First-principles data

Calculations on In2Al2SbAs3 [Cm] with PET-OMat-S+D3(BJ) (machine-learned potential) yield a bulk modulus of 58 GPa.
Calculations on Ba2CaSiO5 [P-42m, tetragonal] with HSE06 (remark: doubtful: it includes the strain energy of another functional's geometry) yield an energy of mixing from Ba3SiO5 and Ca3SiO5 in the P-43m structure of 56.75 meV/atom.
With PBEsol, we obtain for Cu7Te [Fm-3m, cubic] a Poisson's ratio (Hill average) of 0.394, a longitudinal speed of sound in a polycrystal of 4.399 km/s, a transverse speed of sound in a polycrystal of 1.841 km/s and an elastic Debye temperature of 264.5 K.
Calculations on HfAgCu [P4/nmm, tetragonal] with HSE06 yield a calculated band gap of 0.0 eV.
Calculations on Li3PSe4 [I-42m, tetragonal] with HSE06 yield a formation energy of -0.9 eV/atom.
With r2SCAN, we obtain for Y2AlSi2 [Immm] a lattice constant a of 4.077 Å, a lattice constant b of 5.710 Å, a lattice constant c of 8.750 Å, a density of 4.255 g/cm³ and a mean distance to the nearest neighbour of 2.686 Å. Measurements on it find a = 4.05, b = 5.748, c = 8.663 Å (diffraction, on the paper's own axes).
Calculations on ordered MgS0.5Se0.5 [R-3m, rhombohedral] (-0.5% biaxial strain in the (0001) plane) with PBEsol (remark: without LO-TO splitting) yield a highest zone-center phonon frequency of 348 cm-1.
Calculations on Mg2ZnN2 [I4/mmm, tetragonal] (-3.6% biaxial strain in the (100) plane, other dimensions held) with HSE06 yield a calculated smallest direct gap of 1.114 eV.
Calculations on K2VMnF6 [Fm-3m, cubic] with LDA yield a net magnetic moment of 0.2 μB/atom.
Calculations on ZrGaSe [P4/nmm, tetragonal] with r2SCAN yield a lattice constant a of 3.684 Å, a lattice constant c of 8.573 Å, a density of 6.848 g/cm³ and a mean distance to the nearest neighbour of 2.711 Å.
With AM05, we obtain for ordered CsBr0.75I0.25 [Cmmm, orthorhombic] a calculated band gap of 4.2 eV.
With LDA, we obtain for MgIn2SnAs4 [I-42m, tetragonal] (at 2 GPa) a volume of 27 Å³/atom.
With r2SCANh, we obtain for NaGeAs [P63mc, hexagonal] (on the lattice of NaGeP) a calculated band gap of 1.3 eV.
With HSE06, we obtain for In5N3As2 [C2] a formation energy of 0.0 eV/atom.
Calculations on WIr5Al4 [P4/mmm] with BEEF-vdW yield a formation energy of -0.8 eV/atom.
Calculations on ordered MgSn0.5Ge0.5O3 [C2/m, monoclinic] with r2SCAN+D3(BJ) (remark: doubtful) yield a hole mass (harmonic mean over directions) of 1.988 m_e.